DFT results

At the LDA level, a (001)-oriented surface of Cu2Sb-type AlMnGe in P4/nmm (17.5 Å thick) shows a WF of 4.75 eV.
At the LDA level, orthorhombic NiPtSi2 in Pmn2_1 shows a cell volume per atom of 13.3 Å³ per atom.
At the PBEsol level, Ge incorporated on the Al sublattice (6-fold site) in monoclinic AlGaO3 in Cm (site fraction 1/6) shows a substitution energy E_sub of 5.33 eV.
In experiments on La2O2S (P-3m1), the volume is 19.70 Å³/atom (diffraction). At the SevenNet-l3i5 (machine-learned potential) level, hexagonal La2O2S shows a cell volume per atom of 20.0 Å³ per atom.
According to PBE+D3(BJ), trigonal MoTaSSe3 in P3m1 (remark: doubtful) has a density of states within about 0.4 eV of the Fermi energy of 0.376 states/eV per atom.
At the r2SCAN level, Au2Bi in Fd-3m (remark: doubtful) shows a density of states within about 0.4 eV of the Fermi energy of 0.212 states/eV per atom.
According to r2SCAN+rVV10, trigonal Rh3Hf3Si2Ge in P3 has a density of states within about 0.4 eV of the Fermi energy of 0.517 states/eV per atom.
In experiments on GaAgSe2 (I-42d), the volume is 24.42 Å³/atom (diffraction). At the r2SCAN level, chalcopyrite GaAgSe2 shows a cell volume per atom of 24.9 Å³ per atom.
At the AM05 level, Ni substituting for Cu in sulvanite-type Cu3TaS4 in P-43m (1 in 12) (remark: doubtful: it includes the strain energy of another functional's geometry) shows a substitution energy E_sub of 0.38 eV.
At the PBEsol level, the (010) surface of IrPtGeSi in P21/m (5.4 Å film) shows a density of states within about 0.2 eV of the Fermi energy of 0.486 states/eV per atom.
At the PBE level, In2Al3Sb5 in R3m shows a lattice constant a of 4.514 Å, a unit-cell parameter c of 55.34 Å, a calculated density of 4.690 g/cc, a ⟨dNN⟩ of 2.725 Å and a shortest interatomic distance d_min of 2.685 Å.
At the PBEsol level, a (0001)-oriented surface of corundum-type In2S3 (8.8 Å thick) shows a ⟨dNN⟩ of 2.572 Å, a slab thickness d between the centres of the outermost atoms of 6.018 Å and a shortest interatomic distance d_min of 2.510 Å.